Formula; Space group; Case; Functional; Remark; Result; measured
AlSb; F-43m; +5.4% shear strain between [001] and [110]; DFT-PBEsol; -; "Poisson's ratio (Hill average) 0.269; longitudinal speed of sound in a polycrystal 4.662 km/s; transverse speed of sound in a polycrystal 2.620 km/s; elastic Debye temperature 282.1 K"; "unstrained AlSb (F-43m): Poisson's ratio = 0.268 (isotropic average of measured elastic constants), longitudinal speed of sound = 4.85 km/s (298 K), transverse speed of sound = 2.84 km/s; unstrained AlSb (zincblende, F-43m): Debye temperature = 295.4 K (from elastic constants, referred to 0 K)"
tetragonal lead titanate; P4mm; -; DFT (LDA); doubtful; mean electron effective mass 0.67 electron masses; -
alpha-NbPd3; -; -; DFT-PBEsol; -; volume 14.9 Å³ per atom; volume = 15.01 Å³/atom (diffraction)
α-MoB2; P6/mmm; -; DFT (r2SCAN); -; lowest optical phonon at the zone centre (negative if imaginary) 285.4 cm⁻¹; -
TaNb2N3 (tantalum niobium nitride); P-62m; on the lattice of TaW2N3; DFT (r2SCAN); -; density of states within about 0.2 eV of the Fermi level 0.051 states/eV per atom; -
α-calcium fluoride; -; at 8 GPa; hybrid DFT (HSE06); -; calculated smallest direct gap 10.28 eV; CaF2 (Fm-3m) at ambient pressure: smallest direct gap = 12.1 eV (far-UV reflectance)
cubic cesium calcium bromide; -; -; HSE06@PBE; -; calculated band gap 5.57 eV; -
wurtzite zinc telluride; -; at 6 GPa; DFT-PBEsol; -; change in volume -9.155 %; -
B2SbP; P-4m2; -; DFT-PBEsol; -; bulk modulus 132 GPa; -
K2CuP (potassium copper phosphide); Cmcm; -; DFT (LDA); -; volume 23.8 Å³ per atom; -
L12 Ag3In; -; -0.5% biaxial strain in the (001) plane; DFT-PBEsol; doubtful: the k-mesh, or the interpolation on it, may be too coarse; resistivity at 300 K 5.2 μΩ cm; -
Ba3SrN2Br2; Pm; -; PET-OMAD-S (machine-learned potential); -; "shear modulus (Hill average) 20.38 GPa; Young's modulus (Hill average) 52.24 GPa; highest zone-centre vibration of the computed cell 353.5 cm⁻¹; energy of mixing from Sr2NBr and Ba2NBr in the R-3m structure 10.56 meV/atom; Poisson's ratio (Hill average) 0.281; longitudinal speed of sound in a polycrystal 3.580 km/s"; -